Within DFT-PBEsol, the (112̄0) facet of C₄Nb₂TaW [R3m, no. 160] (7.8 Å slab) is found to have a surface energy σ of 3.29 J/m^2. Within LAK, Hg_Al in Al₂BiO₈Sb [Cmmm, no. 65] (substituted fraction x = 1/4) (remark: doubtful) is found to have a cell spin magnetic moment of 0.500 μB and a maximum local spin moment of 0.115 μB. Within DFT-PBEsol, CN₂NbZr₂ [I4/mmm, no. 139] is found to have a lowest optical-branch frequency at the BZ center (negative for an imaginary mode) of 169.2 1/cm. The (001) facet of MnO₅Se₂ [C2/c, no. 15] (12.7 Å slab) was studied in r²SCAN+rVV10, where its electron affinity equals 2.98 eV. Within MACE-MPA-0 (machine-learned potential), PtNi2Al3 [P-3m1] is found to have a V/N of 13.0 Å3/atom. Within hybrid DFT (HSE06), V4ZnC2S [P-6m2] is found to have a D(E) averaged from about 0.2 eV below to about 0.2 eV above E_F of 0.514 states/eV per atom. beta-InSe [P63/mmc] was studied in vdW-DF3-opt1, where its calculated largest E_g near the Fermi energy equals 0.307 eV and its calculated occupied-unoccupied gap equals 0.307 eV. Experimentally, it has a band gap of 1.34 eV (single crystal, 17 K, optical absorption edge). The (112̄0) facet of BiPt₂Sn [P6̄m2, no. 187] (10.6 Å slab) was studied in hybrid DFT (HSE06) (remark: doubtful), where its D(E) averaged from about 0.2 eV below to about 0.2 eV above E_F equals 0.365 states/eV per atom. Ca₄GeTe₅ [I4/mmm, no. 139] was studied in DFT-PBEsol, where its refractive index at a wavelength of 193 nm equals 1.507 and its extinction coefficient κ (λ = 193 nm) equals 2.031. hexagonal nickel(II) selenide [P6₃/mmc, no. 194] was studied in vdW-DF-cx, where its D(E) averaged from about 0.4 eV below to about 0.4 eV above E_F equals 0.735 states/eV per atom. Within r²SCAN+rVV10, P_Sb (next to 4 Se and 2 Te) in Bi₄Sb₂Se₄Te₅ [P1, no. 1] (substituted fraction x = 1/4) is found to have a substitutional energy of 0.86 eV. A neutral As-on-In antisite (next to 2 As and 2 P) in InAlPAs [Pmm2] (32-atom cell, from the pure elements) was studied in vdW-DF2, where its formation energy E_f equals 1.47 eV. Within r²SCAN-L, AlC₂SnTi₆ [Fm3̄m, no. 225] is found to have a D(E) averaged from about 0.4 eV below to about 0.4 eV above E_F of 0.923 states/eV per atom and an E_mix (ref. Ti₃AlC and Ti₃SnC, both Pm3̄m) of -3.853 meV atom⁻¹. Within r²SCAN+rVV10, the (100) facet of CaGeMg [P4/nmm, no. 129] (13.1 Å slab) is found to have an electron affinity of 3.12 eV. Within hybrid DFT (HSE06), the (001) facet of GaNb [I4₁/amd, no. 141] (4.9 Å slab) (remark: doubtful: it includes the strain energy of another functional's geometry) is found to have a surface energy σ of 1.69 J/m^2. Within hybrid DFT (HSE06), the (100) facet of Li₂S₄SiZn [I4̄, no. 82] (11.1 Å slab) is found to have a nearest-neighbor distance averaged over all atoms of 2.207 Å, a film thickness measured between the outermost atomic centers of 11.06 Å and a shortest interatomic distance of 2.074 Å. Au_Cu in copper aluminate [I4₁/amd, no. 141] (substituted fraction x = 1/4) was studied in DFT-PBEsol, where its D(E) averaged from about 0.4 eV below to about 0.4 eV above E_F equals 0.506 states/eV per atom, its near-E_F spin polarization equals -51.61 %, its cell spin magnetic moment equals 3.825 μB and its maximum local spin moment equals 0.644 μB. Within HISS, HfIn₂Rh₈Ti₅ [P2/m, no. 10] is found to have a calculated band-gap energy of 0.00 eV. Within DFT (r2SCAN), the (112̄0) facet of MgNi₂Si₂Y [P3̄m1, no. 164] (8.1 Å slab) is found to have a D(E) averaged from about 0.2 eV below to about 0.2 eV above E_F of 0.600 states/eV per atom. Within BLYP, a neutral Li-on-Sc antisite in LiScNiSi [F-43m] (32-atom cell, from the pure elements) (remark: doubtful: it includes the strain energy of another functional's geometry) is found to have a formation energy E_f of 1.01 eV. Within DFT (LDA), the (010) surface of ScBiSe3 [P21/m] (7.9 Å film) (remark: doubtful: it includes the strain energy of another functional's geometry) is found to have a surface energy σ of 0.64 J/m^2. Ru_Ge (6-fold site) in germanium(IV) nitride [I4₁/amd, no. 141] (substituted fraction x = 1/12) was studied in hybrid DFT (HSE06), where its calculated largest E_g near the Fermi energy equals 1.995 eV, its calculated occupied-unoccupied gap equals 1.995 eV, its cell spin magnetic moment equals 2 μB and its maximum local spin moment equals 1.575 μB. The (001) surface of SiSn [I213] (3.6 Å film, hydrogen-capped) was studied in hybrid DFT (HSE06) (remark: doubtful: it includes the strain energy of another functional's geometry), where its E_surf with the bulk solid and H₂ molecules as reference states equals 0.017 J/m^2. Mn₄N₃ [I4/mmm, no. 139] was studied in PBEsol+DMFT, where its largest local d moment surviving at long times in the paramagnet equals 4.048 μB and its largest instantaneous d-shell magnetic moment equals 4.176 μB. Within DFT (r2SCAN), the (112̄0) facet of wurtzite aluminum arsenide [P6₃mc, no. 186] (18.0 Å slab) is found to have an electron affinity of 3.69 eV. As measured, AlAs (F-43m) has an electron affinity of 3.5 eV (300 K). As₆Cd₃Sb₂Sn₄Zn [P1, no. 1] was studied in PET-MAD-S 1.6+D3(BJ) (machine-learned potential), where its Voigt–Reuss–Hill shear modulus equals 23.33 GPa, its E_Hill equals 61.05 GPa, its maximum phonon frequency at Γ (simulation cell) equals 226.6 1/cm, its E_mix (ref. Cd₂Sn₂As₃Sb and Zn₂Sn₂As₃Sb, both C2) equals 6.146 meV atom⁻¹, its Voigt-Reuss-Hill Poisson ratio ν_VRH equals 0.308 and its longitudinal sound speed in the polycrystalline material equals 3.844 km/s. Within DFT-PBEsol, B_C (next to 3 Hf and 3 V) in C₃Hf₂V [P3̄m1, no. 164] (substituted fraction x = 1/12) is found to have a substitutional energy of 0.48 eV. Within hybrid DFT (HSE06), the (100) facet of AgAuCa₆ [I4/mmm, no. 139] (5.2 Å slab) is found to have a WF of 2.67 eV. CdMgTe₃Zn [Imm2, no. 44] was studied in DFT-PBEsol (remark: without LO-TO splitting), where its highest phonon wavenumber at q = 0 (without LO–TO splitting) equals 274 1/cm. Re_Si in 1T-silicon ditelluride (substituted fraction x = 1/9) was studied in rev-vdW-DF2 (remark: doubtful: it relaxed to a cell whose proportions differ from the given one's by over 8%), where its D(E) averaged from about 0.4 eV below to about 0.4 eV above E_F equals 0.560 states/eV per atom. Within SevenNet-0 (machine-learned potential), MoTa₅W₆ [Immm, no. 71] is found to have a Voigt–Reuss–Hill shear modulus of 45.76 GPa, an E_Hill of 129.7 GPa, a Voigt-Reuss-Hill Poisson ratio ν_VRH of 0.417, a longitudinal sound speed in the polycrystalline material of 4.329 km/s, a polycrystalline transverse sound velocity of 1.631 km/s and a Debye temperature derived from elastic moduli of 214.6 K. V_As⁰ (next to 3 Mo) in As₂Br₂MoW [P3m1, no. 156] (supercell of 24 atoms) was studied in r²SCAN+D3(BJ) (remark: doubtful: the moment doesn't fit the electron count, so bands are partly filled on this k-mesh), where its calculated occupied-unoccupied gap equals 0.000 eV.